First-principles data

Calculations on MoC2 (space group I4/mmm) with PBEsol yield a volume of 9.0 Å³ per atom.

Calculations on As4N3F3 (space group C2/m) with PBE yield a theoretical smallest direct gap of 0.516 eV.

With HSE06@PBE, we obtain for zinc orthosilicate-II a theoretical band gap of 4.45 eV. In experiments on Zn2SiO4 (willemite, R-3), the band gap is 5.4 eV.

Calculations on Al2PdAu (space group Fm-3m) (on the lattice of Li2PdAu) with r2SCAN+rVV10 (remark: doubtful) yield a mean Fermi velocity of 13.38 10⁵ m/s.

Calculations on In2GaAl3N6 (space group Cm) (+4.5% shear strain between [100] and [010]) with PBE+D3 (remark: doubtful) yield a hole mass (harmonic mean over directions) of 1.144 m_e.

With PBE, we obtain for MnPtCu (space group P3m1) (remark: not the ground state) a net magnetic moment of 1.32 μB per atom.

With GW (G0W0 from LDA), we obtain for YScGaN3 (space group P3m1) (on the lattice of YScInN3) a theoretical band gap of 1.92 eV.

Calculations on Fe3GaB (space group Pm-3m) with r²SCAN yield a net magnetic moment of 1.21 μB per atom.

Calculations on ScP2S4I (space group P4/mmm) with r²SCAN yield a lattice constant a of 4.430 Å, a lattice constant c of 9.997 Å, a density of 3.064 g/cm³, a mean distance to the nearest neighbour of 2.422 Å, a shortest distance from S to its first shell of neighbours of 2.327 Å and a longest distance from S to its first shell of neighbours of 2.327 Å.

Calculations on SnSi3O8 (space group C2) with SevenNet-l3i5 (machine-learned potential) (remark: without LO-TO splitting) yield a highest zone-center phonon frequency of 1152 cm⁻¹.

Calculations on Ga6P4SbAs (space group Pm) (-3.6% biaxial strain in the (001) plane) with revPBE (remark: doubtful: the gap is so narrow that the bands may be inverted) yield a mean electron effective mass of 0.24 electron masses.

With WC, we obtain for Ga3InN4 (space group Cm) a theoretical band gap of 1.04 eV. Measurements on Ga3InN4 (alloy, P63mc) find a band gap of 2.55 eV (film, 105 nm, 295 K, optical transmission).